WSiC2 (space group P63/mmc)
functional: DFT (r2SCAN)
B_0: 338 GPa

BiFe2AsO6 (space group Cmc21)
functional: r2SCAN+U
B_0: 61 GPa

InCrO3 (space group R3c)
functional: DFT (r2SCAN)
B_0: 196 GPa

apatite-type Ba10(PO4)6S
functional: DFT (r2SCAN)
B_0: 66 GPa

LaFe5P3 (space group Cmcm)
functional: DFT (PBEsol)
B_0: 191 GPa

Mn5GaN2 (space group Cmcm)
functional: DFT (r2SCAN)
B_0: 110 GPa

CoPdSi (space group P-62m)
functional: DFT (r2SCAN)
B_0: 185 GPa

FeGa3O6 (space group P-6m2)
functional: r2SCAN+rVV10
B_0: 212 GPa

CdI2-type palladium ditelluride
functional: DFT (PBEsol)
B_0: 70 GPa
experiment: bulk modulus = 59 GPa (trigonal layered CdI2-type, powder, 300 K, high-pressure XRD)

NbV3Pd8 (space group Pmmm)
functional: DFT (r2SCAN)
B_0: 184 GPa

CsLiMg3Co8Si16O40F8 (space group C2)
functional: r2SCAN+U+rVV10
B_0: 53 GPa

germanium nitride (Ge3N4) (space group I-42m)
functional: DFT (r2SCAN)
B_0: 161 GPa
experiment: Ge3N4 (Fd-3m): bulk modulus = 295 GPa (powder, high-pressure equation of state)

RuCuZn2 (space group Fm-3m)
functional: DFT (r2SCAN)
B_0: 173 GPa

BiSbSe3 (space group P21/m)
functional: r2SCAN+rVV10
B_0: 28 GPa

iron(III) oxide (Fe2O3) (space group Pna21)
functional: r2SCAN+U
B_0: 185 GPa
experiment: Fe2O3 (epsilon, orthorhombic, Pna21): bulk modulus = 173 GPa (nanostructure, synchrotron powder XRD in diamond anvil cell)

Li2Zn6FeGaO8(CO3)2 (space group Pc)
functional: r2SCAN+U
B_0: 108 GPa